DFT results

We ran RPBE on Ti2GeSi3(001) (P2/c, monoclinic) (8.6 Å thick film) and found that its density of states within about 0.2 eV of the Fermi level is 0.675 states/eV per atom.
When Te substituting for As (Te_As) in CuMgAs (P4/nmm, tetragonal) (1 of 8 replaced) is calculated with PBEsol, the density of states within about 0.4 eV of the Fermi level is 0.140 states/eV per atom.
We ran PBE on the (11-20) surface of CrNbC2 (P-6m2) (8.7 Å film) (remark: doubtful) and found that its mean distance to the nearest neighbour is 2.010 Å, its distance between the film's outermost nuclei is 7.365 Å and its shortest distance between two atoms is 1.870 Å.
We ran AM05 on a neutral N vacancy defect (Vac_N) in NbTaN2 (P-6m2, hexagonal) (48 atoms per supercell, pure elements as reference) (remark: doubtful: it includes the strain energy of another functional's geometry) and found that its formation energy is 3.35 eV.
When AgCo(10-10) (R-3m, rhombohedral) (6.2 Å thick film) is calculated with PBEsol, the surface energy is 1.27 J/m².
We ran PBEsol on a neutral interstitial O atom (O_i) in L10 FeNi (P4/mmm, tetragonal) (32-atom host supercell, Fe-rich regime) and found that its formation energy is 0.39 eV.
We ran PBE+D3(BJ) on Ge substituting for N in Al3NO3 (R-3m) (1 in 4) and found that its substitution energy is 8.87 eV.
We ran PBEsol on SnMg2GeN4 (Pc, monoclinic) and found that its mean distance from Ge to its 4 nearest neighbours is 1.888 Å.
We ran PBE on Sb substituting for Te (site 2 of 2) in Mg2Hg2SeTe3 (Pmm2) (8.33% Sb) (remark: doubtful) and found that its net spin moment of the cell is 0.483 μB and its largest spin moment on one atom is 0.063 μB.
When a neutral Ti vacancy defect (Vac_Ti) in geikielite (TiMgO3) (40 atoms per supercell, pure elements as reference) is calculated with r²SCAN (remark: doubtful: it includes the strain energy of another functional's geometry), the formation energy is 15.85 eV.
We ran PBEsol on the (010) surface of NbWMo (Fmm2) (9.0 Å film) and found that its density of states within about 0.2 eV of the Fermi level is 0.823 states/eV per atom.
We ran HSE06 on a (110)-oriented film of PtSnTe4 (approximately 11 Å thick, {100} in cubic notation, with hafnium replacing the outermost platinum) and found that its ionization energy is 5.18 eV.
We ran PBE+D3(BJ) on an isolated sheet of NbScS4 (P2/m, monoclinic) (1L) and found that its work function is 6.07 eV.
When perovskite ScGdO3 is calculated with PBE, the volume is 12.8 Å³ per atom. In experiments on it, the volume is 12.47 Å³/atom (diffraction).
When a (001) film of PtAs2 (about 11 Å thick, with Bi for the outermost As) is calculated with PBE, the density of states within about 0.2 eV of the Fermi level is 0.487 states/eV per atom.
We ran PBE on a neutral Si vacancy defect (Vac_Si) (site 2 of 4) in TiSiC2 (P1, triclinic) (48 atoms per supercell, pure elements as reference) and found that its formation energy is 5.52 eV.
We ran r²SCAN on Al3InP2Sb2 (Pmm2, orthorhombic) and found that its highest zone-centre vibration of the computed cell is 379.8 cm⁻¹.
When InK6As3 (P2_1/m, monoclinic) is calculated with PBE (remark: doubtful: the gap is so narrow that the bands may be inverted), the electron effective mass is 0.12 electron masses.
When a neutral Te vacancy defect (Vac_Te) in In4TeSeS2 (P3m1, trigonal) (32 atoms per supercell, pure elements as reference) is calculated with r²SCAN (remark: doubtful: it includes the strain energy of another functional's geometry), the formation energy is 1.44 eV.
When BiIn8Ag6Sb (Cm, monoclinic) is calculated with r2SCAN+rVV10, the formation energy is 0.03 eV per atom.
We ran PET-OMAD-S (machine-learned potential) on neutral antisite As on the P sublattice (As_P) (site 3 of 3) in Al6P5As (P-4m2, tetragonal) (48 atoms per supercell, pure elements as reference) and found that its formation energy is 0.30 eV.
We ran PBE on NiVSi(110) (F-43m, cubic) (3.9 Å thick film) and found that its largest spin moment on one atom is 0.962 μB.
We ran PBE0@PBE on ilmenite-type MgGeO3 (R-3) and found that its calculated smallest direct gap is 6.585 eV. Measurements on MgGeO3 (Pbca) find an optical gap of 5.68 eV (polycrystal, 295 K, diffuse reflectance).
When Al6CuPt2NiCo2 (Pmm2, orthorhombic) is calculated with PBEsol, the magnetic moment is 0.10 μB per atom.
We ran HSE06@PBE on GeSiO4 (Cmmm, orthorhombic) (+1.6% (001) epitaxial strain, {001} in tetragonal indexing) and found that its calculated widest gap near the Fermi level is 4.457 eV and its calculated gap between filled and empty levels is 4.457 eV.
We ran r²SCAN on WMoV2Li4O8 (P-1, triclinic) and found that its density is 6.465 g/cm³, its mean distance to the nearest neighbour is 2.030 Å, its lattice constant a is 5.432 Å, its lattice constant b is 5.531 Å, its lattice constant c is 5.534 Å and its mean distance from Mo to its 6 nearest neighbours is 2.102 Å.
When β1-ZnNi(110) (5.8 Å thick film) is calculated with vdW-DF2, the density of states within about 0.2 eV of the Fermi level is 0.464 states/eV per atom.
When a neutral Cd vacancy (next to 3 S and 1 Te) in Cd2MgZnS3Te (Pm) (32-atom cell, from the pure elements) is calculated with PET-OMat-S (machine-learned potential), the formation energy is 3.07 eV.
We ran vdW-DF-cx on TaGe2(0001) (P6_222, hexagonal) (6.8 Å thick film) and found that its calculated band gap is 0.00 eV. When bulk TaGe2 (C40, P6222) is measured, the band gap is 0 eV (a metal, no gap).
We ran LDA on a sheet of W2SeTe3 (remark: doubtful: the gap is so narrow that the bands may be crossed or inverted) and found that its calculated band gap is 0.05 eV.
When Al3Ag (R-3m, rhombohedral) is calculated with PBEsol (remark: doubtful), the mean Fermi velocity is 9.723 10⁵ m/s.
When wolframite TaInO4(010) (P2/c, monoclinic) (11.6 Å thick film) is calculated with MACE-MPA-0+D3(BJ) (machine-learned potential), the surface energy is 1.07 J/m².